When InAl6Sb7 (R3) (on the lattice of InGa6Sb7) is calculated with SCAN+rVV10, the theoretical Eg (direct) is 1.588 eV. We ran DFT-PBEsol on Ag₃P (Pm3̄m) and found that its theoretical Eg (direct) is 1.103 eV. In experiments on In0.75Ga0.25P (P63mc), the band gap is 1.6 eV (nanostructure, 10 K, photoluminescence assigned to band-to-band emission). We ran GLLB-SC on In₃GaP₄ (Amm2) ((001) in-plane biaxial strain of +0.75%) and found that its theoretical Eg (direct) is 1.274 eV. We ran PBE0 on Li₂SnGeO₄ (Cm) and found that its theoretical Eg (direct) is 4.615 eV. When SnZnS2 (P63mc) (on the lattice of SnZnSe2) is calculated with DFT (LDA), the theoretical Eg (direct) is 1.120 eV. We ran DD-RSH-CAM on Sc₂Si₄O₁₁ (P1̄) (at a pressure of 6 GPa) and found that its theoretical Eg (direct) is 8.350 eV. We ran rVV10 on XeF₂ (I4/mmm) (at a pressure of 4 GPa) and found that its theoretical Eg (direct) is 1.940 eV. When H₃CdSCl₃ (Pm) is calculated with HSE06+D3(BJ), the theoretical Eg (direct) is 3.704 eV. When C26H8F4N4S2 (P21/c) (at 1 GPa) is calculated with r2SCAN+D3(BJ), the theoretical Eg (direct) is 0.386 eV. We ran RS-DDH on Y₂SiCrO₈ (I4̄) (constrained to the Y₂SiMoO₈ lattice) and found that its theoretical Eg (direct) is 2.576 eV. In the lab, Mg2GeO4 (spinel, Fd-3m) shows an optical gap of 5.1 eV (film, spectroscopic ellipsometry). We ran DFT (r2SCAN) on Mg₂GeO₄ (I4̄2d) ((001) in-plane biaxial strain of -3%) and found that its theoretical Eg (direct) is 3.997 eV. We ran PBEsol+D3(BJ) on Cs₂Sr₂PAs (P4mm) ((001) in-plane biaxial strain of -1.5%) and found that its theoretical Eg (direct) is 1.136 eV. When Cd₃ZnS₃Te (P3m1) (uniaxial strain ε = -1% along [112̄0]) is calculated with CAM-B3LYP, the theoretical Eg (direct) is 3.090 eV. We ran DFT (r2SCAN) on Ag₂CdCl₄ (C2/m) and found that its theoretical Eg (direct) is 2.356 eV. We ran evGW@r2SCAN on C₆H₁₀O₃ (P3₂) (at a pressure of 4 GPa) and found that its theoretical Eg (direct) is 8.704 eV. When AlGaTa2O8 (Cm) is calculated with DFT (r2SCAN) (remark: doubtful: two programs disagree under PBEsol), the theoretical Eg (direct) is 4.908 eV. We ran HSE06+D3 on triclinic tetrathiafulvalene (C₆H₄S₄) (at a pressure of 3 GPa) and found that its theoretical Eg (direct) is 2.410 eV and its mh* (harmonic average over directions) is 1.793 mₑ. When AgLi2IrH6 (P-3m1) (+1% biaxial strain in the (0001) plane, other dimensions held) is calculated with HSEsol, the theoretical Eg (direct) is 3.721 eV. When CO₂ (Pbcn) (at a pressure of 1.5 GPa) is calculated with HSE06+D3, the theoretical Eg (direct) is 8.445 eV. We ran hybrid DFT (HSE06) on Y₄Hf₃Zr₃O₁₈ (Cm) (at a pressure of 7.5 GPa) and found that its theoretical Eg (direct) is 4.515 eV and its mh* (harmonic average over directions) is 1.263 mₑ. We ran hybrid DFT (HSE06) on In₄GaP₃As₂ (Imm2) ((001) in-plane biaxial strain of -1%) and found that its theoretical Eg (direct) is 1.013 eV, its strain energy Es is 1.044 meV per atom and its avg. in-plane stress (+ = tension) is -0.921 GPa. As measured, Se (P3221) has a smallest direct gap of 1.95 eV (at an unstated temperature). When Se (C222₁) is calculated with BEEF-vdW (remark: doubtful: it relaxed to a cell whose proportions differ from the given one's by over 8%), the theoretical Eg (direct) is 1.338 eV. When RbBaP (F4̄3m) (constrained to the KBaP lattice) is calculated with BLYP, the theoretical Eg (direct) is 1.985 eV. We ran rVV10 on C₁₄H₈S₆ (P2₁/c) (at a pressure of 1 GPa) and found that its theoretical Eg (direct) is 1.166 eV. When MgCd2HgSe4 (P3m1) is calculated with PBE0, the theoretical Eg (direct) is 1.842 eV. We ran DFT (LDA) on X2-Sc₂SiO₅ ((001) in-plane biaxial strain of +0.75%) and found that its theoretical Eg (direct) is 4.268 eV. When Pb₄Sb₆S₁₃ (P1) (at a pressure of 1 GPa) is calculated with HISS+SOC, the theoretical Eg (direct) is 1.651 eV. We ran GW (G0W0 from r2SCAN) on SO2 (Aea2) (at 0.5 GPa) and found that its theoretical Eg (direct) is 7.413 eV. When Mo3S5Se (R3) is calculated with GW (G0W0 from r2SCAN), the theoretical Eg (direct) is 0.927 eV. We ran r2SCAN+D3(BJ) on C₁₂H₁₂N₂Te₂ (P1̄) (uniaxial [001] strain of +2.4%, laterally clamped) and found that its theoretical Eg (direct) is 1.587 eV. We ran DFT (r2SCAN) on Y₆ScGaN₈ (P2/m) and found that its theoretical Eg (direct) is 0.759 eV. When Cs₃RhF₆ (C2/m) (uniaxial strain ε = -1% along [010]) is calculated with B3PW91, the theoretical Eg (direct) is 4.817 eV.